Calculated properties

- monoclinic Fr2Li3I4Br [C2/m]: PET-MAD-S 1.6+D3(BJ) (machine-learned potential) K_0 15 GPa
- VPd2 [Immm], -0.8% uniaxial strain along [001]: MEAM (force field) atomic volume 14.4 Å³ per atom; vs experiment: unstrained VPd2 (Immm): volume = 14.18 Å³/atom (diffraction)
- half-Heusler NbIrGe: optB88-vdW K_0 186 GPa
- rhombohedral SnGe3O8 [R-3]: HSE06+BSE n_BSE(589 nm) 2.211
- triclinic ZnPbSn2P3Sb [P1], (100) in-plane biaxial strain of +1%: HSE06 theoretical band gap 0.43 eV
- cubic Ti4N [Pm-3m]: SCAN formation energy per atom -0.86 eV/atom
- Y3RuZn2 [P4/mmm]: vdW-DF-cx electronic density of states near the Fermi level (within about 0.2 eV) 0.808 states/eV per atom
- NaGaAsH [P3m1]: HSE06 theoretical band gap 2.18 eV
- In2Au4PBi [I4/mmm]: r2SCAN (remark: without LO-TO splitting) ω_max(Γ) 223 1/cm
- trigonal Fe2Al3 [P-3m1]: PBEsol+SOC electronic density of states near the Fermi level (within about 0.4 eV) 0.717 states/eV per atom, largest local magnetic moment (spin contribution) 1.781 μB, maximum absolute m_orb over all atomic sites 0.078 μB
- rhombohedral RbBrCl2 [R-3m]: LDA formation energy per atom -1.33 eV/atom; vs experiment: RbBrCl2 (phase not stated): formation enthalpy = -116.2 kcal/mol (298 K)
- orthorhombic Zr2Al3 [Fdd2]: r2SCAN+D3(BJ)+SOC formation energy per atom -0.59 eV/atom; vs experiment: formation enthalpy = -298 kJ/mol, or -0.6177 eV/atom (orthorhombic Al3Zr2 type (oF40), 298 K, solution calorimetry in liquid Al)
- SnPtGe [F-43m]: r2SCAN ρ_calc 10.44 g/cm3, nearest-neighbor distance averaged over all atoms 2.713 Å, lattice constant a 6.264 Å, average of the 8 shortest interatomic distances from the Pt site 2.713 Å
- monoclinic Zn2Sn2S3Se [Cm]: SevenNet-l3i5 (machine-learned potential) (remark: doubtful: it relaxed to a cell whose proportions differ from the given one's by over 8%) lowest Γ-point phonon frequency excluding acoustic modes (imaginary reported as negative) 28.62 1/cm
- cubic Ba2TaSnO6 [Fm-3m]: MACE-MPA-0 (machine-learned potential) polycrystalline P-wave velocity 4.898 km/s, S-wave velocity of the polycrystalline material 2.930 km/s, Debye temperature Θ_D from the average sound velocity 388.2 K
- tetragonal Y2LiSi2 [P4/mbm]: PET-OMAD-S (machine-learned potential) formation energy per atom -0.72 eV/atom